| Formula | Symmetry | System | Functional | Mean atomic volume [Å^3/atom] | experimental value |
|---|---|---|---|---|---|
| Cs<sub>3</sub>Rb<sub>2</sub>CuSb<sub>2</sub> | R-3m, no. 166 | - | PET-OMAD-S (machine-learned potential) | 40.2 | - |
| Zn<sub>2</sub>Si | Fm-3m, no. 225 | -2% equibiaxial strain in (001) | GGA-PBEsol | 16.1 | - |
| Sc<sub>3</sub>Ge | Pm-3m, no. 221 | - | GGA-PBEsol | 19.7 | - |
| hafnium indium carbide MAX phase | - | - | GGA-PBEsol | 17.2 | - |
| Mg<sub>2</sub>Zr<sub>2</sub>Au<sub>2</sub>AgZn | P-4m2, no. 115 | - | r²SCAN+SOC | 18.3 | - |
| La2AuAg3 | Pmm2 | at 2 GPa | PET-OMat-S (machine-learned potential) | 23.9 | - |
| CaAu<sub>5</sub> | P6/mmm, no. 191 | - | PET-OMAD-S (machine-learned potential) | 20.0 | - |
| wurtzite boron monophosphide | P6<sub>3</sub>mc, no. 186 | ε_[0001] = +0.8%, uniaxial | r²SCAN | 11.7 | unstrained BP (F-43m): volume 11.77 Å³/atom (diffraction) |
| ZrNb<sub>2</sub> | Cmcm, no. 63 | - | HISS | 19.7 | - |
| LiNbO3-type lithium metatantalate | - | at 5 GPa | PET-OMat-S (machine-learned potential) | 10.4 | LiTaO3 (R3c) at ambient pressure: volume 10.56 Å³/atom (diffraction) |
| BaPdAg<sub>2</sub> | R-3m, no. 166 | - | PET-MAD-S 1.6 (machine-learned potential) | 25.7 | - |
| LiY2AuO2Te2 | P-4m2 | +0.8% uniaxial strain along [100] | PET-OMat-S (machine-learned potential) | 20.2 | - |
| cobalt monogermanide | Pnma, no. 62 | - | HSE | 12.6 | - |
| GaAl<sub>5</sub>P<sub>5</sub>As | Cm, no. 8 | at 2 GPa | GGA-PBEsol | 20.3 | - |
| Pb<sub>2</sub>CdSnSe<sub>4</sub> | R3m, no. 160 | - | OFR2 | 26.4 | - |
| Hf4ZnGaC2 | P-6m2 | - | SOGGA11 | 17.0 | - |